Relaxed structures from a DFT study of 2H-MoS2 (P63/mmc) with Hf on 4.17% of the Mo sites (7.7×10²⁰ cm⁻³); bulk layered crystal, periodic array of neutral dopants, at the undoped r2SCAN+rVV10 lattice

They can include metastable forms, forms that only their symmetry keeps from distorting, and reference structures, such as a clean host or a free molecule. Many lattices were held, and may come from another functional.

A doped cell (1 Hf, 23 Mo and 48 S atoms), relaxed in r2SCAN+rVV10 on the undoped crystal's lattice:
72
Lattice="0 10.9923 0 -9.5196 5.4962 0 0 0 12.4361" pbc="T T T"
S -6.306 3.64 1.549
S -7.84 6.357 1.537
S -4.72 6.387 1.549
S -1.579 6.445 1.549
S -3.199 9.135 1.549
S -9.512 9.253 1.537
S -7.926 11.941 1.549
S -4.786 11.882 1.548
S -1.664 11.853 1.536
S -3.144 3.646 1.559
S -6.361 9.141 1.56
S -9.512 14.676 1.56
Mo -4.724 4.558 3.108
Mo -1.582 4.63 3.108
Hf -9.513 7.322 3.108
Mo -6.29 7.297 3.109
Mo -3.166 7.322 3.108
Mo -1.626 10.04 3.108
Mo -7.923 10.126 3.108
Mo -4.781 10.054 3.108
Mo -6.339 12.818 3.108
Mo -3.216 12.793 3.107
Mo -9.512 12.851 3.108
Mo -7.879 15.536 3.109
S -6.305 3.639 4.667
S -3.144 3.645 4.656
S -7.841 6.357 4.679
S -4.719 6.386 4.668
S -1.579 6.445 4.667
S -6.361 9.142 4.657
S -3.2 9.136 4.667
S -9.512 9.253 4.679
S -7.926 11.941 4.667
S -4.785 11.883 4.667
S -1.665 11.854 4.678
S -9.513 14.676 4.657
S -3.173 1.832 7.767
S 0 1.832 7.767
S -7.932 4.581 7.767
S -4.759 4.58 7.768
S -1.586 4.581 7.767
S -6.346 7.328 7.767
S -3.173 7.328 7.768
S 0 7.329 7.768
S -7.934 10.077 7.767
S -4.76 10.076 7.768
S -1.587 10.077 7.767
S -6.347 12.825 7.768
Mo -1.587 0.916 9.325
Mo -6.346 3.664 9.325
Mo -3.173 3.664 9.325
Mo 0 3.665 9.325
Mo -7.933 6.412 9.325
Mo -4.76 6.412 9.325
Mo -1.586 6.413 9.325
Mo -6.347 9.16 9.325
Mo -3.174 9.161 9.325
Mo 0 9.161 9.325
Mo -7.933 11.909 9.325
Mo -4.76 11.908 9.325
S -3.173 1.832 10.883
S 0 1.832 10.883
S -7.933 4.581 10.883
S -4.759 4.58 10.883
S -1.586 4.581 10.883
S -6.347 7.328 10.883
S -3.173 7.328 10.883
S 0 7.329 10.883
S -7.934 10.077 10.883
S -4.76 10.076 10.883
S -1.587 10.077 10.883
S -6.347 12.825 10.883
